Computed values

MgGeO3 (space group C2/m) by HSE06@PBE -> calculated band gap 4.03 eV; vs experiment: MgGeO3 (Pbca): optical gap 5.68 eV (polycrystal, 295 K, diffuse reflectance)
MgZnSe2 (space group R3m), (11-20) surface, 6.1 Å film by HSE06@PBE -> calculated band gap 3.23 eV
LiYS2 (space group R-3m), neutral Li vacancy, 28-atom cell, from the pure elements by PBE -> defect formation energy 3.44 eV
monoclinic SnGeTe2 (space group Cm, No. 8) by LAK (remark: doubtful: it includes the strain energy of another functional's geometry) -> energy of formation 0.03 eV/atom
HfMo2Si6 (space group C222), (001) surface, 6.5 Å film by r2SCAN -> mean distance to the nearest neighbour 2.522 Å, distance between the film's outermost nuclei 4.460 Å, shortest distance between two atoms 2.467 Å
α-Ga2O3 (space group R-3c, No. 167), (0001) face, 6.7 Å film by MACE-MPA-0+D3(BJ) (machine-learned potential) -> surface energy 1.27 J/m2
rhombohedral zirconium tin sulfide ZrSn3S8 (space group R-3m, No. 166), P-on-S substitution (next to 3 Sn), 1 in 16 by r2SCAN -> lattice constant a 7.458 Å, lattice constant c 18.03 Å, mean distance from the doped site to its 3 nearest neighbours 2.568 Å, change in volume per atom 1.300 %
tetragonal TiGeO4 (space group I41/a, No. 88), (001) face, 10.2 Å film by LDA+U (remark: doubtful: it includes the strain energy of another functional's geometry) -> surface energy 0.76 J/m2
B6PN5, nanosheet by r2SCANh -> calculated band gap 4.40 eV
titanium nickel silicide TiNiSi2, (100)-oriented film, about 8 Å thick (on the ordered crystal's own axes), with Ta for the outermost Ti by r2SCAN -> calculated band gap 0.00 eV
orthorhombic FePCl (space group Pmn21, No. 31), neutral Cl-site vacancy, 24-atom cell, from the pure elements by PBEsol (remark: doubtful: it includes the strain energy of another functional's geometry) -> defect formation energy 2.97 eV
Pb3SnS2Se2, nanosheet by HSE06@PBE (remark: doubtful) -> ionization energy 4.73 eV